1. Rb2O in P42/mnm: PET-MAD-S 1.6 (machine-learned potential) V/N 30 Å3/atom; vs experimental value: Rb2O (Fm-3m): volume 25.52 Å³/atom (diffraction)
2. ordered CsSr0.5Ca0.5Cl3 in Fm-3m: PET-MAD-S 1.6+D3(BJ) (machine-learned potential) incompressibility 26 GPa
3. AuBiO2 in C2/m: r²SCAN mean electronic dielectric constant ε∞ 6.184, n∞ (orientational average) 2.487
4. CdCu2SiO4 in C2/m, cell parameters taken from Cu2ZnSiO4: GGA-PBEsol frequency of the lowest Γ-point optical mode (negative values denote imaginary frequencies) 101.1 cm^-1, mean electronic dielectric constant ε∞ 6.111, n∞ (orientational average) 2.472